First-principles data

Task: estimate the PBEsol result for trigonal barium manganese fluoride (BaMn₂F₆) in P3̄1m, #162 (on the lattice of PbMn2F6).
Answer: magnetic moment 1.11 μB/atom

Task: estimate the HSE06 result for trigonal Ba₃OS₂ in P3̄m1, #164 (P3m1 order with 33% unlike pairs).
Answer: energy relative to the P-3m1 order with 33% unlike pairs 0.000 meV/atom

Q: What does r2SCAN give for trigonal lanthanum yttrium lutetium oxide (La₃YLu₂O₉) in P3m1, #156 (-2% biaxial strain in the (10-10) plane)?
A: The calculated band gap is 4.07 eV.

Task: estimate the HSE06 result for orthorhombic scandium yttrium gallium nitride (Sc₃YGaN₅) in Imm2, #44.
Answer: calculated smallest direct gap 1.907 eV

Q: What does rev-vdW-DF2 give for HI3 in P21/m?
A: The calculated band gap is 0.37 eV.

Q: What does r2SCAN+D3(BJ) give for monoclinic HfZrSe₂Te₂ in C2/m, #12?
A: The bulk modulus is 28 GPa.

Q: What does r2SCAN+rVV10 give for trigonal V₂TiS₄Se₂ in P3m1, #156?
A: The density of states within about 0.2 eV of the Fermi level is 0.161 states/eV per atom, the spin polarisation near the Fermi level is 4.41 % and the largest spin moment on one atom is 1.089 μB.

Task: estimate the r2SCAN result for trigonal In₄Al₂NAs₅ in P3m1, #156 (at 1.5 GPa).
Answer: lattice constant a 4.056 Å, lattice constant c 19.97 Å, density 5.263 g/cm³, mean distance to the nearest neighbour 2.394 Å, shortest distance from Al to its first shell of neighbours 1.855 Å and longest distance from Al to its first shell of neighbours 2.465 Å

Task: estimate the r2SCAN0 result for kesterite Cu₂ZnSnSe₄.
Answer: calculated smallest direct gap 1.606 eV
In the lab, it shows a band gap of 1.05 eV (kesterite, direct, at zone centre, diffuse reflectance and transmission).

Task: estimate the r2SCAN50 result for orthorhombic potassium cadmium germanide (K₂CdGe) in Cmcm, #63.
Answer: calculated band gap 2.07 eV

Task: estimate the rev-vdW-DF2 result for trigonal Hf₂ZrS₄Te₂ in P3m1, #156.
Answer: volume 24.6 Å³/atom

Task: estimate the r2SCAN result for Co2Sn in P63/mmc (on the lattice of Co2Ge).
Answer: mean distance to the nearest neighbour 2.347 Å and mean distance from the Sn site to its 11 nearest neighbours 2.489 Å

Q: What does PBEsol give for Fe3Ge in Fm-3m (-1% biaxial strain in the (110) plane)?
A: The density of states within about 0.2 eV of the Fermi level is 0.764 states/eV per atom, the mean Fermi velocity is 2.659 10⁵ m/s, the spin polarisation near the Fermi level is -18.98 %, the largest spin moment on one atom is 2.509 μB and the mean in-plane stress, positive in tension is -4.456 GPa.
Experimentally, unstrained Fe3Ge (Pm-3m) has an ordered moment of 2.2 μB (for Fe, by magnetisation measurements).

Q: What does mBEEF give for Fe3Sn2 in R-3m (at 4.5 GPa)?
A: The density of states within about 0.2 eV of the Fermi level is 0.418 states/eV per atom, the spin polarisation near the Fermi level is -0.44 % and the largest spin moment on one atom is 2.332 μB.
As measured, Fe3Sn2 (rhombohedral, R-3m) at ambient pressure has an ordered moment of 2.02 μB (for Fe, 4.2 K).

Task: estimate the PBEsol result for orthorhombic Tl₂In₂SbTe₃ in Imm2, #44.
Answer: density of states within about 0.2 eV of the Fermi level 0.363 states/eV per atom

Task: estimate the optPBE-vdW result for monoclinic Co-Ni-Cu compound Co₄Ni₃Cu in P2/m, #10 (+2% uniaxial strain along [010]).
Answer: density of states within about 0.2 eV of the Fermi level 1.108 states/eV per atom, spin polarisation near the Fermi level -71.36 % and largest spin moment on one atom 1.662 μB

Task: estimate the r2SCAN result for HgBiP in R3m (remark: doubtful: it relaxed to a cell whose proportions differ from the given one's by over 8%).
Answer: volume 30.4 Å³/atom

Task: estimate the PBEsol result for ZrTi3B2 in P-1 (+0.75% biaxial strain in the (100) plane).
Answer: density of states within about 0.4 eV of the Fermi level 0.782 states/eV per atom, energy relative to the unstrained cell 1.567 meV/atom and mean in-plane stress, positive in tension 2.393 GPa

Task: estimate the GW (G0W0 from HSE06) result for rhombohedral TiSn₃S₇Se in R3m, #160 (+1% uniaxial strain along [0001]).
Answer: calculated smallest direct gap 1.698 eV

Task: estimate the SCAN result for monoclinic tantalum niobium molybdenum sulfide (TaNbMoS₆) in Cm, #8 (remark: doubtful: it includes the strain energy of another functional's geometry).
Answer: formation energy -1.07 eV/atom

Task: estimate the TPSSh result for triclinic Fe₂P₂N₃Br₃ in P1, #1 (remark: doubtful).
Answer: calculated band gap 1.35 eV

Q: What does GFN1-xTB (tight binding) give for GaAl4BAs6 in P3m1?
A: The elastic constant C44 is 25.36 GPa, the Poisson's ratio (Hill average) is 0.323, the Vickers hardness (empirical estimate) is 4.531 GPa, the longitudinal speed of sound in a polycrystal is 5.176 km/s, the transverse speed of sound in a polycrystal is 2.647 km/s and the elastic Debye temperature is 322.0 K.

Q: What does HSE06 give for rhombohedral zinc titanium fluoride (ZnTiF₆) in R3̄, #148?
A: The calculated smallest direct gap is 6.431 eV.

Q: What does HSE06 give for monoclinic Rh-Co-Ni compound Rh₂Co₈Ni in C2/m, #12?
A: The magnetic moment is 1.68 μB/atom.